DFT results

We ran DFT (LDA) on Mg3ZnO4 [Pm-3m] (+2% biaxial strain in the (001) plane, other dimensions held) (remark: doubtful; without LO-TO splitting) and found that its top optical phonon is 518 cm⁻¹.
We ran SevenNet-l3i5+D3(BJ) (machine-learned potential) on LaOBiTe$_{2}$ [P4/nmm] (remark: without LO-TO splitting) and found that its top optical phonon is 420 cm⁻¹.
When quartz (silica) [P3$_{2}$21] (under uniaxial strain of -2.4% in the [0001] direction) is calculated with DFT (PBE) (remark: without LO-TO splitting), the top optical phonon is 1131 cm⁻¹. In experiments on unstrained SiO2 (P3221), the highest zone-centre phonon is 1157 cm⁻¹ (1.5 K, infrared reflectivity fit).
When alpha-cobalt sulfate (3 GPa) is calculated with DFT (PBE) (remark: without LO-TO splitting), the top optical phonon is 1153 cm⁻¹.
When HfGeO$_{4}$ (hafnium germanate) [Cmmm] is calculated with MACE-MPA-0+D3(BJ) (machine-learned potential) (remark: without LO-TO splitting), the top optical phonon is 781 cm⁻¹.
When LiMg2Pt [Fm-3m] (+0.5% biaxial strain in the (001) plane) is calculated with DFT (PBE) (remark: without LO-TO splitting), the top optical phonon is 381 cm⁻¹.
We ran DFT (PBE) on Rb$_{2}$Mg$_{2}$SbBi [P4mm] (remark: without LO-TO splitting) and found that its top optical phonon is 243 cm⁻¹.
We ran DFT (PBEsol) on half-Heusler TiNiSi (remark: without LO-TO splitting) and found that its top optical phonon is 345 cm⁻¹.
We ran MACE-MPA-0 (machine-learned potential) on TaNbSe$_{5}$ [Imma] (remark: without LO-TO splitting) and found that its top optical phonon is 243 cm⁻¹.
When BaCaZr$_{2}$O$_{6}$ [Amm2] is calculated with DFT (PBE) (remark: without LO-TO splitting), the top optical phonon is 739 cm⁻¹.
When AlB3N2P2 [P3m1] is calculated with GFN1-xTB (tight binding) (remark: without LO-TO splitting), the top optical phonon is 867 cm⁻¹.
When CuGaSSe [Pmm2] is calculated with PET-MAD-S 1.6 (machine-learned potential) (remark: without LO-TO splitting), the top optical phonon is 317 cm⁻¹.